Simulation summary

[HSE06] InCu2TlCl6 in R-3, #148: calculated largest Eg near the Fermi energy = 2.808 eV, calculated energy separation between the highest filled and lowest empty states = 2.808 eV
[HISS] NbLaBa2O6 in C2/m, #12: calculated largest Eg near the Fermi energy = 5.377 eV, calculated energy separation between the highest filled and lowest empty states = 5.377 eV
[B1WC] copper metasilicate in P21/m, #11, cobalt at the copper position, substituted fraction x = 1/6 (remark: not the ground state): calculated largest Eg near the Fermi energy = 2.551 eV, calculated energy separation between the highest filled and lowest empty states = 2.551 eV, total spin moment ms of the cell = 8 μB, largest on-site spin moment = 2.678 μB; vs measured: undoped CuSiO3 (dehydrated dioptase, R-3): band gap 3.52 eV (powder, 300 K, UV-VIS reflectance)
[HSE06] ferric titanate in C2/c, #15, zirconium at the titanium position, substituted fraction x = 1/4: calculated largest Eg near the Fermi energy = 3.418 eV, calculated energy separation between the highest filled and lowest empty states = 3.418 eV, total spin moment ms of the cell = 0.000 μB, largest on-site spin moment = 4.035 μB; vs measured: undoped Fe2TiO5 (Cmcm): band gap 2.2 eV
[SCAN+rVV10] PbAuNaSe2 in P-1, #2: calculated largest Eg near the Fermi energy = 0.996 eV, calculated energy separation between the highest filled and lowest empty states = 0.996 eV
[r2SCAN+rVV10] silica in I-42d, #122, magnesium at the silicon position, substituted fraction x = 1/16: calculated largest Eg near the Fermi energy = 5.356 eV, calculated energy separation between the highest filled and lowest empty states = 0.694 eV; vs measured: undoped SiO2 (P3221): optical gap 9.65 eV (low-loss EELS onset)
[PBE0] ordered In0.5Ga0.5As0.25Sb0.75 in Pm, #6, neutral arsenic self-interstitial, simulation box of 32 atoms: calculated largest Eg near the Fermi energy = 0.959 eV, calculated energy separation between the highest filled and lowest empty states = 0.959 eV, total spin moment ms of the cell = 1 μB, largest on-site spin moment = 0.190 μB
[HISS] ordered Ba0.5Ca0.5SnO3 in Pmn21, #31, neutral tin vacancy, simulation box of 40 atoms (remark: doubtful): calculated largest Eg near the Fermi energy = 1.449 eV